{"formula": "zirconium trisulphide (ZrS3)", "sg": "P21/m, #11", "case": "+3% uniaxial strain along [010], other dimensions held", "expt.": "unstrained ZrS3 (P21/m): highest zone-centre phonon = 527 cm⁻¹ (298 K, Ag mode, Raman)", "xc": "rVV10", "remark": "without LO-TO splitting", "maximum zone-center phonon frequency (no LO-TO splitting) [cm⁻¹]": 500}
{"formula": "In2PAs", "sg": "P3m1, #156", "case": "+2.4% biaxial strain in the (0001) plane", "xc": "r²SCAN", "remark": "without LO-TO splitting", "maximum zone-center phonon frequency (no LO-TO splitting) [cm⁻¹]": 319}
{"formula": "CaMnRhP2", "sg": "I-4m2, #119", "case": "+0.5% uniaxial strain along [100]", "xc": "HSE06", "remark": "without LO-TO splitting", "maximum zone-center phonon frequency (no LO-TO splitting) [cm⁻¹]": 403}
{"formula": "Pd2PtCu", "sg": "P4/mmm, #123", "xc": "HSE06", "remark": "without LO-TO splitting", "maximum zone-center phonon frequency (no LO-TO splitting) [cm⁻¹]": 223}
{"formula": "VPd", "sg": "P4/mmm, #123", "xc": "PBEsol", "remark": "without LO-TO splitting", "maximum zone-center phonon frequency (no LO-TO splitting) [cm⁻¹]": 241}
{"formula": "NbAs2", "sg": "C2/m", "case": "+3% biaxial strain in the (100) plane", "expt.": "unstrained NbAs2 (monoclinic, C2/m): highest zone-centre phonon = 300 cm⁻¹ (single crystal, 10 K, polarized Raman scattering)", "xc": "PET-OMat-S (machine-learned potential)", "remark": "without LO-TO splitting", "maximum zone-center phonon frequency (no LO-TO splitting) [cm⁻¹]": 247}
{"formula": "TiVSi", "sg": "P4/nmm, #129", "case": "-1% uniaxial strain along [100]", "xc": "MACE-MPA-0 (machine-learned potential)", "remark": "without LO-TO splitting", "maximum zone-center phonon frequency (no LO-TO splitting) [cm⁻¹]": 375}
{"formula": "hexagonal diamond elemental silicon", "expt.": "highest zone-centre phonon = 516 cm⁻¹ (4-layer polytype, powder, Raman at room temperature)", "xc": "LDA", "remark": "without LO-TO splitting", "maximum zone-center phonon frequency (no LO-TO splitting) [cm⁻¹]": 508}
{"formula": "La2PtPdP2", "sg": "P-6m2, #187", "case": "+2% biaxial strain in the (0001) plane", "xc": "HSE06", "remark": "without LO-TO splitting", "maximum zone-center phonon frequency (no LO-TO splitting) [cm⁻¹]": 251}
{"formula": "Cd5Se4Te", "sg": "R-3m", "xc": "PET-MAD-S 1.6 (machine-learned potential)", "remark": "without LO-TO splitting", "maximum zone-center phonon frequency (no LO-TO splitting) [cm⁻¹]": 162}
{"formula": "CuCd2InSe4", "sg": "Cm, #8", "xc": "BEEF-vdW", "remark": "without LO-TO splitting", "maximum zone-center phonon frequency (no LO-TO splitting) [cm⁻¹]": 188}
{"formula": "Ti3Si4C7", "sg": "R3m", "case": "-1% biaxial strain in the (10-10) plane", "xc": "r²SCAN", "remark": "without LO-TO splitting", "maximum zone-center phonon frequency (no LO-TO splitting) [cm⁻¹]": 887}
{"formula": "CuAl", "sg": "P6/mmm", "xc": "MACE-MPA-0 (machine-learned potential)", "remark": "without LO-TO splitting", "maximum zone-center phonon frequency (no LO-TO splitting) [cm⁻¹]": 326}
{"formula": "Hf2PdSi2", "sg": "Immm", "case": "at 3 GPa", "xc": "PBEsol", "remark": "without LO-TO splitting", "maximum zone-center phonon frequency (no LO-TO splitting) [cm⁻¹]": 479}
{"formula": "Hg3ZnSe4", "sg": "R3m", "xc": "SevenNet-0 (machine-learned potential)", "remark": "without LO-TO splitting", "maximum zone-center phonon frequency (no LO-TO splitting) [cm⁻¹]": 188}
{"formula": "Cd3ZnSe4", "sg": "Amm2, #38", "case": "+1.2% shear strain between [010] and [100]", "xc": "r²SCAN", "remark": "without LO-TO splitting", "maximum zone-center phonon frequency (no LO-TO splitting) [cm⁻¹]": 195}